First-principles data

Compound, Space group, Case, Functional, Remark, Result, experiment
ZnO, No. 160, uniaxially strained by +4.5% along [0001], PET-OMat-S (machine-learned potential), -, cell volume per atom 13 Å³ per atom, unstrained ZnO (P63mc): volume 11.80 Å³/atom (diffraction)
Zn₂CdBeO₄, No. 160, -, PBEsol, -, CBM effective mass 0.17 m_e, -
Ag₂Na₂Cl₃Br, No. 123, -, HSE06+BSE, -, binding energy of the lowest zero-momentum exciton 0.911 eV; n_BSE(589 nm) 2.012, -
NiPd2Cu3P6, R-3, -, r2SCAN, -, volumetric mass density 6.194 g/cm3; average nearest-neighbor distance ⟨dNN⟩ 2.380 Å; length of lattice vector a 6.300 Å; lattice constant c 15.16 Å; Ni–neighbour distance averaged over the 8 closest atoms 2.373 Å; Pd–neighbour distance averaged over the 8 closest atoms 2.475 Å, -
Bi₂Br₄ICl, No. 8, -, r²SCAN+D3(BJ), -, formation energy from the elements -1.0 eV per atom, -
Hf4ZnGa, I422, -, PBEsol, -, wavenumber of the lowest-lying optical phonon at the Brillouin zone centre (negative if imaginary) 84.87 cm-1; phonon-induced electrical resistivity parallel to the basal plane at 300 K 87.23 uOhm cm; phonon-limited resistivity along the c axis at 300 K 21.79 uOhm cm; EPC constant λ 0.393; mean free path of electrons at 300 K 3.871 nm, -
Ta₂Si, No. 140, "(110) biaxial strain, ε∥ = +2.4%, ε⊥ = 0", PET-OMAD-S (machine-learned potential), -, total energy per atom referenced to zero strain 23.04 meV atom⁻¹; mean in-plane stress σ∥ (positive = tensile) 9.225 GPa, -
CoNiCuAl2, P3m1, -, r2SCAN, -, formation energy from the elements -0.2 eV per atom, -
Al2SSe2, Cm, -, PBEsol, -, formation energy from the elements -0.9 eV per atom, -
Cd₂GeTe₄, No. 82, lattice fixed to that of Hg₂GeTe₄, r2SCAN, without LO-TO splitting, highest optical phonon frequency at Γ 233 cm-1, -
SrAl2Te4, I422, -, r2SCAN, -, volumetric mass density 4.563 g/cm3; average nearest-neighbor distance ⟨dNN⟩ 2.763 Å; length of lattice vector a 8.406 Å; lattice constant c 6.716 Å; average Sr-site bond length (8 nearest neighbors) 3.541 Å, -
AgNiTi₂, No. 123, -, PBEsol, -, bulk resistivity at room temperature 25 uOhm cm, -
AlGaSb₂, No. 160, -, r2SCAN, -, polycrystalline P-wave velocity 4.513 km/s; transverse wave speed cT in a polycrystalline solid 2.612 km/s; θD from elastic constants 280.2 K, -
YNiHgSi2, I-4m2, -, HSE06, -, formation energy from the elements -0.5 eV per atom, -
CaCsP, No. 129, "(001) biaxial strain, ε∥ = +1%, ε⊥ = 0", BEEF-vdW, -, total energy per atom referenced to zero strain 1.051 meV atom⁻¹; mean in-plane stress σ∥ (positive = tensile) 0.509 GPa, -
CoGe₂, No. 64, under biaxial strain of -1.5% in the (100) plane, r2SCAN, -, cell volume per atom 14 Å³ per atom, -
GaAlMg₆, No. 123, lattice fixed to that of Mg₆AlSn, HSE06, -, DOS within ~0.2 eV of EF 0.362 states/eV per atom, -
Li₃Pt, No. 47, -, HSE06, -, DOS within ~0.2 eV of EF 0.255 states/eV per atom; average Fermi velocity 8.110 10⁵ m/s, -
As2Se3, C2/m, "+3% uniaxial strain along [100], other dimensions held", rVV10, -, total energy per atom referenced to zero strain 2.649 meV atom⁻¹; axial stress under uniaxial loading (tensile positive) 1.014 GPa, -
RhGe₂, No. 225, -, PET-OMAD-S (machine-learned potential), without LO-TO splitting, highest optical phonon frequency at Γ 186 cm-1, -
Mo₃P, No. 223, -, r²SCAN+SOC, -, cell volume per atom 14 Å³ per atom, "Mo3P (I-42m): volume 14.46 Å³/atom (173 K, diffraction)"
Ag₂KCsO₄, No. 5, under biaxial strain of -2% in the (001) plane, SevenNet-l3i5 (machine-learned potential), -, total energy per atom referenced to zero strain 2.641 meV atom⁻¹; mean in-plane stress σ∥ (positive = tensile) -0.938 GPa, -
RhTa₅, No. 65, -, PBEsol, -, bulk resistivity at room temperature 16 uOhm cm, -
Lu2SbTe, P4/mmm, -, PBEsol, -, K0 72 GPa, -
RuIrCaSi₂, No. 119, -, revTPSS, -, cell volume per atom 17 Å³ per atom, -
KIBr₂, No. 194, -, HISS, -, calculated energy band gap 3.5 eV, -
Zn₆TiSc₂, No. 191, -, WC, -, net spin moment 0.1 μB per atom, -
TlAsTe₂, No. 160, -, PBEsol, -, formation energy from the elements -0.1 eV per atom, -
SnFeRuZr, No. 216, uniaxially strained by +1.6% along [110], r2SCAN, -, total energy per atom referenced to zero strain 3.449 meV atom⁻¹; axial stress under uniaxial loading (tensile positive) 4.322 GPa, -
Li₂RbAsBr₆, No. 148, -, SCAN+rVV10, -, formation energy from the elements -1.5 eV per atom, -
GaAgHf, No. 187, lattice fixed to that of HfPdGa, HSE06, -, wavenumber of the lowest-lying optical phonon at the Brillouin zone centre (negative if imaginary) 89.16 cm-1, -
InIr₂Sc, No. 225, -, WC+SOC, -, DOS within ~0.2 eV of EF 0.220 states/eV per atom; average Fermi velocity 3.721 10⁵ m/s, -